First-principles data

With HSE12s, we obtain for C4N5S3 [P-1] (3 GPa) a calculated band-gap energy of 0.00 eV.
With mBJ, we obtain for ZrTiGe2O8 [I-4] (-1.2% biaxial strain in the (001) plane) (remark: doubtful) an average electron effective mass of 6.63 m0.
Calculations on chlorine [I-43m] with rev-vdW-DF2 yield an average electron effective mass of 0.93 m0.
With DFT-PBEsol, we obtain for Y2Co8SiGe [Immm] a volume of 13.2 A^3/atom.
With DFT-PBEsol, we obtain for Ru3Ag2NiAl2 [P4/mmm] (cell parameters taken from Ru3Ir2NiAl2) an electronic DOS in a window of about ±0.2 eV centered on the Fermi energy of 1.084 states/eV per atom, a degree of spin polarisation around EF of 0.16 % and a largest on-site spin moment of 0.882 Bohr magnetons.
With MACE-MPA-0 (machine-learned potential), we obtain for Cs4IrS4 [C2/m] (remark: not the ground state) a volume of 37.3 A^3/atom.
With DFT-PBEsol, we obtain for TiCo5Al4 [P4/mmm] a net magnetic moment μ of 0.03 Bohr magnetons per atom.
Calculations on ordered MgAs0.5P3.5 [P1] (uniaxial strain ε = -2% along [001]) with hybrid DFT (HSE06) yield a calculated band-gap energy of 1.02 eV.
Experimentally, CO2 (Pa-3) at ambient pressure has a volume of 14.82 Å³/atom (150 K, diffraction). Calculations on carbon dioxide [P4_2/mnm] (1 GPa) with rVV10 yield a volume of 12.9 A^3/atom.
Calculations on RhGe2 [Fm-3m] with DFT (LDA) yield an electronic DOS in a window of about ±0.2 eV centered on the Fermi energy of 0.419 states/eV per atom and a mean carrier speed at the Fermi energy of 7.201 10⁵ m/s.
Calculations on TaWO5 [C2/c] with vdW-DF-cx yield a calculated band-gap energy of 0.00 eV.
Calculations on SbS2 [C2/m] (biaxially strained by +3% in the (001) plane, cell otherwise fixed) with HSE06+D3(BJ) yield a calculated direct band gap of 1.891 eV.
With SCAN, we obtain for Pb5CdSn2Se8 [Cm] (remark: doubtful: it includes the strain energy of another functional's geometry) a formation energy from the elements of -0.54 eV atom⁻¹.
With r2SCAN-L, we obtain for copper germanide [I4/mmm] (remark: doubtful: it includes the strain energy of another functional's geometry) a formation energy from the elements of 0.07 eV atom⁻¹.
With vdW-DF-C09, we obtain for Rb2SeI6 [Fm-3m] (remark: doubtful: the gap is so narrow that the bands may be crossed or inverted) a calculated direct band gap of 0.560 eV.
Calculations on Hf2VSSe5 [P3m1] with TM yield a net magnetic moment μ of 0.12 Bohr magnetons per atom.
With PET-OMat-S (machine-learned potential), we obtain for MnCo2Ni [P4/mmm] a bulk modulus of 112 GPa.
Calculations on TiTa2Al2 [P4/mbm] with HSE12 yield a volume of 16.6 A^3/atom.
Calculations on IrGa4Al [I4/mcm] (-3.6% biaxial strain parallel to (001)) with hybrid DFT (HSE06) yield a volume of 16.0 A^3/atom.
Calculations on HfTiCu [P4/nmm] (biaxially strained by +1.5% in the (110) plane, cell otherwise fixed) with OFR2 yield an electronic DOS in a window of about ±0.2 eV centered on the Fermi energy of 0.549 states/eV per atom.
Calculations on D022 niobium trialuminide with DFT-PBEsol yield a formation energy from the elements of -0.43 eV atom⁻¹.
With SevenNet-l3i5+D3(BJ) (machine-learned potential), we obtain for MgHg4Zn2Se7 [Imm2] a minimum optical phonon frequency ω_min at the Γ point (imaginary modes negative) of 14.97 1/cm.
Calculations on VSe5 [Cmcm] (FM spin arrangement) with HSE06+D3(BJ) yield a largest on-site spin moment of 1.374 Bohr magnetons.
Calculations on Li6LaSc [P4/mmm] with PET-OMAD-S (machine-learned potential) (remark: doubtful: it relaxed to a cell whose proportions differ from the given one's by over 8%) yield a formation energy from the elements of 0.27 eV atom⁻¹.